Compound & Symmetry & Case & Method & Remark & Result & lab value \\
\hline
HgPbF$_6$ & P4/mmm, No. 123 & - & LDA & - & average DOS within approximately ±0.2 eV of the Fermi level 0.133 states/eV per atom & - \\
ferroelectric NaNO$_2$ & - & -2.4% (100) biaxial strain & r2SCAN & - & computed E$_g$^dir 3.056 eV & unstrained NaNO2 (Imm2): optical gap 3.14 eV (293 K) \\
PbZr$_3$O$_4$F$_6$ & Fm-3m, No. 225 & -0.75% (001) biaxial strain & PBEsol & - & cell volume per atom 11.5 Å³ per atom & - \\
spinel GeFe$_2$O$_4$ & - & - & PBE & - & cell volume per atom 10.8 Å³ per atom & volume 10.63 Å³/atom (diffraction) \\
RbOs2O6 & Fd-3m & - & RPBE & doubtful: it includes the strain energy of another functional's geometry & formation energy from the elements -1.24 eV per atom & - \\
TaSe2 & - & sheet & rev-vdW-DF2 & - & average DOS within approximately ±0.2 eV of the Fermi level 0.815 states/eV per atom; average in-plane Young's modulus of the sheet 89.39 N/m & - \\
Al$_5$B$_2$P$_7$ & Imm2, No. 44 & -1.5% (001) biaxial strain & mBJ & - & directionally averaged hole effective mass (harmonic mean) 0.467 m₀ & - \\
Ta$_3$VC$_4$ & P2$_1$/m, No. 11 & - & PBEsol & - & cell volume per atom 10.5 Å³ per atom & - \\
Pd & Fm-3m, No. 225 & - & WC+SOC & - & average DOS within approximately ±0.2 eV of the Fermi level 2.221 states/eV per atom; ⟨v$_F$⟩ 2.840 10⁵ m/s & - \\
TiWO$_5$ & Pmc2$_1$, No. 26 & -1% (001) biaxial strain & PBE & - & cell volume per atom 16.3 Å³ per atom & - \\
Ge$_2$N$_2$O & Cmc2$_1$, No. 36 & uniaxially strained by -1.5% along [001], zero transverse strain & r2SCAN & - & m$_e$* 0.32 m₀ & - \\
Zn5SSe3Te & Imm2 & +0.8% biaxial strain in the (001) plane & PBE & doubtful & orientationally averaged electronic relative permittivity ε$_r$,∞ 7.511; orientationally averaged refractive index in the long-wavelength limit 2.741 & - \\